First-principles data

1. hexagonal MgPd2Sn (P63/mmc): DFT-r2SCAN calculated energy band gap 0.00 eV
2. trigonal ZnInIO6 (P321): HSE06+D3 calculated energy band gap 3.28 eV
3. monoclinic BaGeCl4 (C2/c): DFT-HSE06 calculated energy band gap 4.36 eV
4. smithsonite (ZnCO3) (R-3c): DFT-r2SCAN calculated energy band gap 4.41 eV
5. triclinic MoRe2Se4 (P-1): DFT-HSE06 calculated energy band gap 1.71 eV
6. tetragonal BaSrCu4O4 (I-4m2): an optimally tuned hybrid with spin-orbit coupling calculated energy band gap 3.35 eV
7. hexagonal RbNaO2 (P63/mmc): DFT-HSE06 calculated energy band gap 3.25 eV
8. Hg2P2Se6 (C2/c): HSE06+D3 calculated energy band gap 1.91 eV
9. Na3OI (Pm-3m): evGW0 calculated energy band gap 4.44 eV
10. Tl2Sr3Pb2F12 (Cm): DFT-r2SCAN calculated energy band gap 3.26 eV
11. trigonal CaYGeBr (P3m1): DFT-r2SCAN calculated energy band gap 0.73 eV
12. orthorhombic BiCdO2I (Amm2): an optimally tuned hybrid with spin-orbit coupling calculated energy band gap 2.99 eV [expt.: BiCdO2I (alloy, I4/mmm): band gap 2.52 eV (nanostructure, optical absorption edge)]
13. witherite (BaCO3): DD-r2SCANH with spin-orbit coupling calculated energy band gap 8.55 eV
14. trigonal PbMg2I6 (P-31m): DD-RSH-CAM with spin-orbit coupling calculated energy band gap 3.71 eV
15. trigonal TiCuGe2 (P-3m1): DFT-r2SCAN calculated energy band gap 0.00 eV
16. monoclinic PbTeI2 (P21/m): DFT-HSE06 calculated energy band gap 0.00 eV
17. orthorhombic ThMoB4 (Cmmm): DFT-r2SCAN calculated energy band gap 0.00 eV
18. tetragonal K2Ca(CN2)2 (P-4): DFT-HSE06 calculated energy band gap 3.87 eV
19. tetragonal Tl2Cu3AlSe4 (P42/mcm): DFT-HSE06 calculated energy band gap 1.36 eV
20. hexagonal Cu2Zn2S3 (P-6m2): DFT-r2SCAN calculated energy band gap 0.22 eV
21. TiNF (R-3m): DFT-HSE06 calculated energy band gap 2.58 eV
22. ThFeH6 (R-3m): DFT-HSE06 calculated energy band gap 3.22 eV
23. rhombohedral YGaSe2 (R-3m): DFT-HSE06 calculated energy band gap 0.88 eV
24. ThSnF8 (Pm): r2SCAN+rVV10 calculated energy band gap 5.15 eV